Within HSE06+D3(BJ), Nb3VSe10 [Pm] (+1% biaxial strain in the (001) plane) is found to have a computed VBM–CBM gap of 0.4 eV.

monoclinic Sr2AgAuO4 [C2/m] was studied in PBEsol, where its formation enthalpy equals -1.6 eV atom⁻¹.

tetragonal ErSnO [P4/nmm] was studied in MACE-MPA-0 (machine-learned potential), where its G_VRH equals 25.90 GPa, its isotropic Young's modulus in the Voigt–Reuss–Hill (VRH) scheme equals 68.98 GPa, its elastic constant C11 equals 108.5 GPa, its elastic constant C12 equals 44.08 GPa, its elastic constant C13 equals 43.41 GPa and its elastic constant C33 equals 138.6 GPa.

Within vdW-DF2, tetragonal Sr4Sb2O [I4mm] is found to have an incompressibility of 36 GPa.

tetragonal MnPt3Ni4 [P4/mmm] (under biaxial strain of +1% in the (001) plane) was studied in HSE12s (remark: not the ground state), where its average DOS within approximately ±0.2 eV of the Fermi level equals 0.294 states/eV per atom, its spin polarization near EF equals -32.86 % and its max. atomic spin moment ms equals 4.067 μ_B.

Within MACE-MPA-0 (machine-learned potential), hexagonal Y2TiAu6 [P6/mmm] is found to have a G_VRH of 21.57 GPa, an isotropic Young's modulus in the Voigt–Reuss–Hill (VRH) scheme of 60.30 GPa, an elastic constant C11 of 180.0 GPa, an elastic constant C12 of 148.9 GPa, an elastic constant C13 of 53.43 GPa and an elastic constant C33 of 103.9 GPa.

hexagonal CaAgBi [P63mc] was studied in r2SCAN, where its average volume per atom equals 27 Å3/atom.

Within r2SCAN, U3Si [I4/mcm] (+1.6% biaxial strain in the (100) plane) is found to have an average volume per atom of 19 Å3/atom. Experimentally, unstrained U3Si (I4/mcm) has a volume of 19.77 Å³/atom (diffraction).